Relaxed structures from a DFT study of Rh on Ge's site in GeSi (F-43m); ordered model, neutral

They can include metastable forms, forms that only their symmetry keeps from distorting, and reference structures, such as a clean host or a free molecule. Many lattices were held, and may come from another functional.

A supercell with the defect (31 Ge, 1 Rh and 32 Si atoms, net moment 1 μB), relaxed in r2SCAN:
64
Lattice="0 11.1066 0 -11.1066 0 0 0 0 11.1066" pbc="T T T"
Ge -5.553 0.001 0
Rh 0 0.002 0
Ge -2.762 2.764 0.002
Ge -5.553 5.555 0
Ge 0 5.555 0
Ge -8.344 8.346 0.002
Si -9.77 1.339 1.337
Si -1.336 9.772 1.336
Si -4.162 1.389 1.387
Si -6.946 4.162 1.391
Si -1.387 4.164 1.387
Si -9.719 6.946 1.387
Si -4.16 6.948 1.39
Si -6.944 9.721 1.387
Ge -8.344 0 2.762
Ge -2.762 0.003 2.762
Ge -5.553 2.777 2.775
Ge -0.002 2.764 2.763
Ge -8.331 5.555 2.776
Ge -2.775 5.555 2.775
Ge -11.104 8.346 2.762
Ge -5.553 8.332 2.775
Si -6.946 1.392 4.161
Si -1.387 1.389 4.162
Si -9.716 4.162 4.161
Si -4.165 4.166 4.165
Si -6.942 6.943 4.165
Si -1.39 6.948 4.16
Si -9.719 9.721 4.162
Si -4.16 9.718 4.16
Ge -5.553 0.001 5.553
Ge 0 0.001 5.553
Ge -8.331 2.777 5.553
Ge -2.775 2.777 5.553
Ge -5.553 5.555 5.553
Ge 0 5.555 5.553
Ge -8.331 8.333 5.553
Ge -2.775 8.332 5.553
Si -9.719 1.389 6.944
Si -4.16 1.392 6.946
Si -6.942 4.166 6.942
Si -1.391 4.162 6.946
Si -9.716 6.948 6.946
Si -4.165 6.943 6.942
Si -6.946 9.718 6.946
Si -1.387 9.721 6.944
Ge -8.344 0.004 8.344
Ge -2.762 0 8.344
Ge -11.105 2.764 8.344
Ge -5.553 2.777 8.331
Ge -8.331 5.555 8.331
Ge -2.775 5.555 8.331
Ge -5.553 8.333 8.331
Ge -0.002 8.346 8.344
Si -6.944 1.389 9.719
Si -9.719 4.164 9.719
Si -4.16 4.162 9.716
Si -6.946 6.948 9.716
Si -1.387 6.946 9.719
Si -4.162 9.721 9.719
Si -1.336 1.338 9.77
Si -9.77 9.772 9.77
Ge -8.344 2.764 11.105
Ge -2.762 8.346 11.104

A supercell with the defect (107 Ge, 1 Rh and 108 Si atoms, net moment 1 μB), relaxed in r2SCAN:
216
Lattice="0 16.6599 0 -16.6599 0 0 0 0 16.6599" pbc="T T T"
Ge -5.549 -0.001 0.001
Ge -2.733 2.739 0.003
Ge -8.328 2.777 -0.002
Ge -5.539 5.541 0.002
Ge -13.883 8.332 -0.002
Ge -8.332 8.328 0.002
Ge -2.775 8.331 -0.001
Ge -11.119 11.121 0.002
Ge -5.561 11.099 0.002
Ge -0.001 11.111 0.001
Ge -13.921 13.926 0.003
Ge -8.329 13.885 -0.001
Ge -2.79 13.87 0.014
Rh -0.052 16.608 0.052
Si -15.324 1.336 1.259
Si -9.718 1.387 1.386
Si -4.155 1.38 1.39
Si -12.493 4.167 1.384
Si -6.938 4.161 1.388
Si -1.387 4.164 1.387
Si -15.273 6.942 1.386
Si -9.72 6.94 1.386
Si -4.163 6.94 1.388
Si -12.499 9.721 1.388
Si -6.947 9.713 1.389
Si -1.389 9.719 1.389
Si -15.28 12.505 1.39
Si -9.719 12.497 1.388
Si -4.178 12.481 1.396
Si -12.496 15.273 1.387
Si -6.941 15.271 1.389
Si -1.401 15.259 1.401
Ge -0.003 2.739 2.733
Ge -13.921 16.657 2.733
Ge -8.329 0.001 2.775
Ge -11.11 2.776 2.77
Ge -5.548 2.773 2.774
Ge -13.884 5.55 2.77
Ge -8.33 5.552 2.774
Ge -2.775 5.552 2.775
Ge -11.108 8.33 2.774
Ge -5.555 8.327 2.776
Ge 0.001 8.331 2.775
Ge -13.887 11.112 2.774
Ge -8.333 11.105 2.776
Ge -2.78 11.103 2.78
Ge -11.107 13.884 2.776
Ge -5.557 13.88 2.78
Ge -0.014 13.87 2.789
Ge -2.789 16.646 2.789
Si -12.517 1.389 4.141
Si -15.271 4.143 4.141
Si -6.939 1.386 4.164
Si -1.39 1.38 4.155
Si -9.72 4.163 4.163
Si -4.163 4.162 4.163
Si -12.497 6.94 4.163
Si -6.943 6.939 4.165
Si -1.388 6.94 4.163
Si -15.274 9.721 4.164
Si -9.721 9.717 4.165
Si -4.167 9.714 4.167
Si -12.498 12.497 4.163
Si -6.946 12.493 4.167
Si -1.396 12.482 4.178
Si -15.28 15.27 4.155
Si -9.719 15.272 4.163
Si -4.178 15.264 4.178
Ge -0.001 -0.001 5.549
Ge -13.886 2.774 5.546
Ge -8.329 2.776 5.55
Ge -2.774 2.773 5.548
Ge -0.002 5.541 5.539
Ge -13.884 8.331 5.55
Ge -13.887 13.886 5.548
Ge -11.119 16.658 5.539
Ge -11.107 5.553 5.55
Ge -5.552 5.551 5.552
Ge -8.33 8.33 5.552
Ge -2.776 8.327 5.555
Ge -11.109 11.108 5.552
Ge -5.554 11.106 5.554
Ge -0.002 11.099 5.561
Ge -8.333 13.884 5.555
Ge -2.78 13.88 5.557
Ge -5.561 16.658 5.561
Si -15.274 1.386 6.939
Si -9.723 1.389 6.935
Si -4.164 1.386 6.939
Si -12.496 4.164 6.936
Si -6.941 4.163 6.941
Si -1.388 4.161 6.938
Si -15.271 6.937 6.935
Si -9.719 6.941 6.941
Si -4.165 6.939 6.943
Si -12.497 9.719 6.941
Si -6.942 9.717 6.942
Si -1.389 9.713 6.947
Si -15.274 12.496 6.939
Si -9.721 12.495 6.943
Si -4.167 12.493 6.946
Si -12.499 15.272 6.938
Si -6.947 15.271 6.947
Si -1.389 15.271 6.941
Ge -13.883 0.002 8.328
Ge -2.775 0.001 8.329
Ge -11.106 2.777 8.325
Ge -5.55 2.776 8.329
Ge 0.002 2.777 8.328
Ge -13.883 5.554 8.325
Ge -8.328 5.553 8.328
Ge -2.774 5.552 8.33
Ge -11.106 8.331 8.328
Ge -5.552 8.33 8.33
Ge -0.002 8.328 8.332
Ge -13.884 11.11 8.329
Ge -8.33 11.108 8.33
Ge -2.776 11.105 8.333
Ge -11.108 13.886 8.33
Ge -5.555 13.884 8.333
Ge 0.001 13.885 8.329
Ge -8.332 16.658 8.332
Si -12.493 1.389 9.715
Si -6.935 1.389 9.723
Si -1.386 1.387 9.718
Si -15.271 4.167 9.715
Si -9.717 4.165 9.717
Si -4.163 4.163 9.72
Si -12.495 6.943 9.717
Si -6.941 6.941 9.719
Si -1.386 6.94 9.72
Si -15.271 9.725 9.723
Si -9.719 9.719 9.719
Si -4.165 9.717 9.721
Si -12.497 12.497 9.72
Si -6.943 12.495 9.721
Si -1.388 12.497 9.719
Si -15.273 15.274 9.718
Si -9.72 15.274 9.72
Si -4.163 15.272 9.719
Ge -16.656 0.004 11.109
Ge -11.106 0.003 11.106
Ge -13.878 2.782 11.099
Ge -8.325 2.777 11.106
Ge -2.77 2.776 11.11
Ge -16.656 5.554 11.105
Ge -11.104 5.556 11.104
Ge -5.55 5.553 11.107
Ge -13.882 8.335 11.106
Ge -8.328 8.331 11.107
Ge -2.774 8.33 11.108
Ge -11.107 11.11 11.107
Ge -5.552 11.108 11.109
Ge -0.002 11.121 11.119
Ge -13.884 13.89 11.11
Ge -8.33 13.886 11.108
Ge -2.776 13.884 11.107
Ge -5.539 16.658 11.119
Si -15.263 1.397 12.489
Si -9.715 1.389 12.493
Si -4.141 1.389 12.517
Si -12.492 4.168 12.492
Si -6.936 4.164 12.496
Si -1.384 4.167 12.493
Si -15.271 6.945 12.493
Si -9.717 6.943 12.495
Si -4.163 6.94 12.497
Si -12.496 9.724 12.496
Si -6.941 9.719 12.497
Si -1.388 9.721 12.499
Si -15.271 12.519 12.517
Si -9.72 12.497 12.497
Si -4.163 12.497 12.498
Si -12.493 15.276 12.493
Si -6.938 15.272 12.499
Si -1.387 15.273 12.496
Ge -13.882 0.01 13.882
Ge -8.328 0.002 13.883
Ge -16.65 2.779 13.881
Ge -11.099 2.782 13.878
Ge -5.546 2.774 13.886
Ge -13.878 5.561 13.878
Ge -8.325 5.554 13.883
Ge -2.77 5.55 13.884
Ge -11.106 8.335 13.883
Ge -5.55 8.331 13.884
Ge 0.002 8.332 13.883
Ge -13.886 11.114 13.886
Ge -8.329 11.11 13.884
Ge -2.774 11.112 13.887
Ge -11.11 13.89 13.884
Ge -5.548 13.886 13.887
Ge -0.003 13.926 13.921
Ge -2.733 16.657 13.921
Si -1.259 1.336 15.324
Si -12.489 1.397 15.263
Si -6.939 1.386 15.274
Si -4.141 4.143 15.271
Si -15.263 4.171 15.263
Si -9.715 4.167 15.271
Si -12.493 6.945 15.271
Si -6.935 6.937 15.271
Si -1.386 6.942 15.273
Si -15.274 9.721 15.274
Si -9.723 9.725 15.271
Si -4.164 9.721 15.274
Si -12.517 12.519 15.271
Si -6.939 12.496 15.274
Si -1.39 12.505 15.28
Si -9.718 15.274 15.273
Si -4.155 15.27 15.28
Si -15.325 15.401 15.325
Ge -13.881 2.779 16.65
Ge -11.109 0.004 16.656
Ge -16.656 5.551 16.656
Ge -11.105 5.554 16.656

A supercell with the defect (31 Ge, 1 Rh and 32 Si atoms, net moment 1 μB), relaxed in HSE06 with r2SCAN's correction to the forces for the k-mesh:
64
Lattice="0 11.0927 0 -11.0927 0 0 0 0 11.0927" pbc="T T T"
Ge -5.545 0.001 -0.001
Ge -2.755 2.757 0.004
Ge 0.001 5.548 -0.001
Ge -8.336 8.338 0.004
Ge -2.76 8.332 -0.001
Rh -0.002 11.091 0.002
Si -9.757 1.336 1.328
Si -1.341 9.751 1.342
Si -4.158 1.383 1.387
Si -6.938 4.155 1.39
Si -1.386 4.157 1.386
Si -9.709 6.935 1.387
Si -4.158 6.935 1.391
Si -6.936 9.706 1.387
Ge -2.761 0 2.76
Ge -5.545 2.773 2.77
Ge -0.004 2.757 2.755
Ge -8.32 5.547 2.771
Ge -2.772 5.546 2.772
Ge -5.547 8.321 2.772
Ge 0.001 8.332 2.761
Ge -8.336 11.089 2.755
Si -6.94 1.388 4.153
Si -1.387 1.383 4.158
Si -9.705 4.153 4.153
Si -4.161 4.158 4.161
Si -6.935 6.932 4.161
Si -1.391 6.935 4.158
Si -9.709 9.706 4.158
Si -4.158 9.702 4.158
Ge -5.546 0.002 5.546
Ge 0.001 0.001 5.545
Ge -8.319 2.774 5.543
Ge -2.77 2.773 5.545
Ge -11.091 5.546 5.546
Ge -5.545 5.547 5.545
Ge -8.32 8.322 5.546
Ge -2.772 8.321 5.547
Si -9.707 1.386 6.933
Si -4.153 1.388 6.94
Si -6.934 4.159 6.934
Si -1.389 4.155 6.938
Si -9.705 6.94 6.94
Si -4.161 6.932 6.935
Si -6.938 9.703 6.938
Si -1.387 9.706 6.936
Ge -8.33 0.006 8.33
Ge -11.086 2.763 8.33
Ge -5.543 2.774 8.319
Ge -8.319 5.55 8.319
Ge -2.77 5.547 8.32
Ge -5.546 8.322 8.32
Ge -0.004 8.338 8.336
Ge -2.755 11.089 8.336
Si -6.933 1.386 9.707
Si -9.707 4.16 9.707
Si -4.153 4.153 9.705
Si -6.94 6.94 9.705
Si -1.387 6.935 9.709
Si -4.158 9.706 9.709
Si -1.328 1.336 9.756
Si -9.757 9.765 9.757
Ge -8.33 2.763 11.086
Ge -5.546 5.546 11.091

A supercell with the defect (31 Ge, 1 Rh and 32 Si atoms, net moment 1 μB), relaxed in PBEsol with r2SCAN's correction to the forces for the k-mesh:
64
Lattice="0 11.1205 0 -11.1205 0 0 0 0 11.1205" pbc="T T T"
Ge -5.56 0.001 -0.001
Ge -8.362 2.759 0.005
Ge -2.769 2.769 0
Ge -5.558 5.563 0.003
Ge 0.001 5.56 -0.001
Ge -8.352 8.352 0
Si -9.794 1.327 1.344
Si -1.31 9.81 1.31
Si -4.169 1.389 1.389
Si -6.957 4.164 1.393
Si -1.389 4.166 1.389
Si -9.731 6.952 1.389
Si -4.16 6.961 1.39
Si -6.954 9.732 1.389
Ge -8.352 0.001 2.769
Ge -2.755 0.003 2.755
Ge -5.56 2.78 2.78
Ge 0 2.769 2.769
Ge -8.34 5.56 2.78
Ge -2.777 5.564 2.777
Ge -5.557 8.343 2.777
Ge -11.117 8.365 2.755
Si -6.954 1.393 4.171
Si -1.389 1.389 4.169
Si -9.727 4.166 4.171
Si -4.169 4.172 4.169
Si -6.949 6.951 4.17
Si -1.39 6.96 4.16
Si -9.731 9.731 4.169
Si -4.16 9.731 4.16
Ge 0.001 0.001 5.56
Ge -8.343 2.777 5.565
Ge -2.78 2.78 5.56
Ge -5.561 5.56 5.561
Ge -0.003 5.563 5.558
Ge -8.34 8.34 5.56
Ge -2.777 8.343 5.557
Ge -5.558 11.117 5.558
Si -4.17 6.951 6.949
Si -9.735 1.385 6.96
Si -4.171 1.393 6.954
Si -6.952 4.169 6.952
Si -1.393 4.164 6.957
Si -9.727 6.95 6.954
Si -6.957 9.728 6.957
Si -1.389 9.731 6.954
Ge -5.565 2.777 8.343
Ge -8.343 5.556 8.343
Ge -2.78 5.56 8.34
Ge -5.56 8.34 8.34
Ge -2.769 0 8.352
Ge -0.005 2.759 8.362
Ge 0 8.352 8.352
Ge -8.362 11.115 8.362
Si -6.96 1.385 9.735
Si -9.735 4.161 9.735
Si -4.171 4.166 9.727
Si -6.954 6.95 9.727
Si -1.389 6.952 9.731
Si -4.169 9.731 9.731
Si -1.344 1.326 9.794
Si -9.795 9.776 9.795
Rh -11.109 0.012 11.109
Ge -2.755 8.366 11.117
